Compound & Space group & Case & Theory & Remark & Result & experimental value \\
\hline
Ga$_3$Al$_3$P$_2$As$_4$ & No. 25 & Ge$_{\mathrm{Ga}}$ defect (next to 3 As and 1 P), 1 in 6 & PBEsol+D3(BJ) & doubtful: it includes the strain energy of another functional's geometry & substitution energy 1.39 eV & - \\
KH3Cu2S2O10 & C2/m & neutral O vacancy (site 3 of 4), 36-atom cell & DFT (r2SCAN) & - & total spin magnetic moment of the cell 4 Bohr magnetons; maximum atom-resolved spin moment 0.714 Bohr magnetons & - \\
chalcopyrite-type zinc tin antimonide & - & - & DFT-LDA & - & elastic stiffness constant C$_{44}$ 34.03 GPa; Poisson's ratio from the Hill-averaged bulk and shear moduli 0.274; polycrystalline longitudinal elastic wave velocity v$_l$ 3.826 km s⁻¹; aggregate shear-wave velocity V$_S$ 2.135 km s⁻¹; Debye temperature derived from elastic moduli 227.6 K & longitudinal speed of sound = 4.03 km/s (corrected for porosity, at room temperature, by ultrasonic pulse echo, on a sintered polycrystal of 85% density), transverse speed of sound = 2.302 km/s (polycrystal, 295 K, ultrasonic pulse echo), Debye temperature = 243 K (polycrystal, from elastic constants, from pulse-echo speeds of sound extrapolated to zero porosity) \\
(110) InBN$_2$ surface & No. 122 & 7.9 Å film & DFT (r2SCAN) & - & E$_{surf}$ 1.24 J m-2 & - \\
Hg$_5$O$_4$Br$_2$ & No. 72 & v$_{\mathrm{O}}^{0}$ defect, 44-atom cell, from the pure elements & BLYP+D3(BJ) & doubtful: it includes the strain energy of another functional's geometry & formation enthalpy 1.64 eV & - \\
Sr2NiGe & R3m & - & hybrid DFT (HSE06) & - & D(E) averaged from about 0.2 eV below to about 0.2 eV above E$_F$ 0.607 states/eV per atom; ⟨v$_F$⟩ 3.334 10⁵ m/s & - \\
Ga$_3$AlP$_3$Sb & No. 38 & - & hybrid DFT (HSE06) & - & theoretical widest DOS gap near the Fermi level E$_F$ 0.846 eV; theoretical highest occupied to lowest unoccupied eigenvalue gap 0.846 eV & - \\
(100) InMnF$_3$ surface & No. 12 & 10.8 Å film & hybrid DFT (HSE06) & not the ground state & theoretical E$_g$ 3.26 eV & - \\
CrS$_2$ (chromium disulfide) & No. 160 & sheet, 4 layers & DFT-LDA & - & cleaving energy 0.19 J m-2 & - \\
RuRh2Ga3 & P4/mmm & neutral Ru-on-Rh antisite, 24-atom cell & r2SCAN+rVV10 & - & D(E) averaged from about 0.4 eV below to about 0.4 eV above E$_F$ 0.338 states/eV per atom & - \\
Cd3STe2 & Imm2 & (010) surface, 13.3 Å film & hybrid DFT (HSE06) & - & mean nearest-neighbour distance 2.633 Å; film thickness measured between the outermost atomic centers 11.61 Å; shortest interatomic distance d$_{min}$ 2.507 Å & - \\
BaAgPb$_6$ & No. 123 & - & DFT (r2SCAN) & - & V/N 33.6 Å^3/atom & - \\